DFT results

Gd₅Ni₃ [P6₃/mcm]; DFT-PBE; largest atomic magnetic moment 7.00 Bohr magnetons; μ_0M 0.00 T; magnitude of the spin polarisation P at the Fermi energy 0.0 %; energy change from FM to the most stable non-FM ordering -9 meV per magnetic atom
Lu₃S₄ [Pm3̄m]; DFT-PBE; K_0 87 GPa
ilmenite-type NaBiO₃; DFT (r2SCAN); calculated electronic band gap 1.7 eV [measured: optical gap 2.6 eV (at an unstated temperature)]
La₂SnTe₃ [P4₂/nmc]; r²SCAN+rVV10; magnetic moment 0.0 μB/atom
UNi₂Ge₂ [I4/mmm]; DFT (r2SCAN); magnetic moment 0.0 μB/atom
BaAu₂SiS₄ [I222]; hybrid DFT (HSE06); calculated minimum vertical gap between the valence and conduction bands 2.40 eV; D_calc 5.70 g/cm3
La₅C₂I₉ [P1̄]; r²SCAN+rVV10; D_calc 5.09 g/cm3; signed distance to the hull of all other phases (positive above) 33 meV atom⁻¹; E_coh per atom 4.61 eV/atom
ThNiPN [P4/nmm]; DFT (r2SCAN); D_calc 8.50 g/cm3; signed distance to the hull of all other phases (positive above) -35 meV atom⁻¹; E_coh per atom 6.07 eV/atom; electronic DOS g(E_F) 0.34 per eV per atom
Zr₃Pd₃Ga₂Te [P3m1]; DFT (r2SCAN); average volume per atom 20 Å³/atom
Ag2Te [Pn-3m]; DFT-PBE; average volume per atom 38 Å³/atom [measured: Ag2Te (P21/c): volume 22.61 Å³/atom (diffraction)]
B₂O₃ [Cc]; DFT (r2SCAN); D_calc 1.99 g/cm3; signed distance to the hull of all other phases (positive above) 24 meV atom⁻¹; E_coh per atom 6.70 eV/atom [measured: B2O3 (amorphous): density 1.81 g/cm³ (298 K); B2O3 (phase not stated): cohesive energy 754.43 kcal/mol (single crystal, atomization enthalpy at 298.15 K)]
Zn₂TlSb₂ [I4/mmm]; DFT (r2SCAN); average volume per atom 26 Å³/atom
Na₂Pd [P4/nmm]; DFT-PBE; D_calc 3.47 g/cm3; signed distance to the hull of all other phases (positive above) 133 meV atom⁻¹; E_coh per atom 1.91 eV/atom; electronic DOS g(E_F) 0.22 per eV per atom
MgFeF₆ [Cmmm]; r²SCAN+U; average volume per atom 12 Å³/atom
Cs₅Au₃TeO₃ [P3̄m1]; DFT (r2SCAN); magnetic moment 0.0 μB/atom
α-KHF2 [I4/mcm]; DFT (r2SCAN); magnetic moment 0.0 μB/atom
Bi₁₁Sb [P3m1]; r²SCAN+D4; calculated electronic band gap 0.0 eV
PtP [P6₃/mmc]; DFT-PBE; formation enthalpy -0.3 eV/atom
NaFeBO₃ [P6₃/m]; r²SCAN+U; formation enthalpy -2.1 eV/atom
CsPF₆ [R3̄]; DFT (r2SCAN); electronic contribution to the dielectric constant from r2SCAN 1.92
CaRh₃Ge₂ [P6/mmm]; DFT (r2SCAN); D_calc 8.03 g/cm3; signed distance to the hull of all other phases (positive above) -37 meV atom⁻¹; E_coh per atom 5.12 eV/atom; electronic DOS g(E_F) 0.36 per eV per atom
Li₃Ni₂RuO₆ [C2]; r²SCAN+U; formation enthalpy -1.7 eV/atom
RbBrCl₂ [P6₂22]; DFT (r2SCAN); formation enthalpy -1.1 eV/atom [measured: RbBrCl2 (phase not stated): formation enthalpy -116.2 kcal/mol, or -1.26 eV/atom (298 K)]
rhombohedral NiF₃ [R3̄c]; DFT-PBE; average volume per atom 11 Å³/atom
MgFe₂O₄ [Cmcm]; hybrid DFT (HSE06); average volume per atom 10 Å³/atom [measured: MgFe2O4 (P4122): volume 9.98 Å³/atom (diffraction)]
RuIr₂B₂ [R3m]; DFT-PBE; magnetic moment 0.0 μB/atom
YB [Cmcm]; DFT (r2SCAN); average volume per atom 18 Å³/atom
orthorhombic CsPbBr3 [Pnma]; r²SCAN+rVV10; formation enthalpy -1.5 eV/atom
LuMg₂TaO₆ [Cm]; hybrid DFT (HSE06); average volume per atom 12 Å³/atom
TlPO4 [I-4]; DFT (r2SCAN); average volume per atom 16 Å³/atom [measured: TlPO4 (Cmcm): volume 12.73 Å³/atom (diffraction)]
Cs₂CrS₂ [Ibam]; r²SCAN+rVV10; formation enthalpy -1.2 eV/atom
CuCr₂Te₃I [Ima2]; DFT (r2SCAN); D_calc 6.14 g/cm3; signed distance to the hull of all other phases (positive above) 28 meV atom⁻¹; E_coh per atom 3.11 eV/atom; electronic DOS g(E_F) 0.05 per eV per atom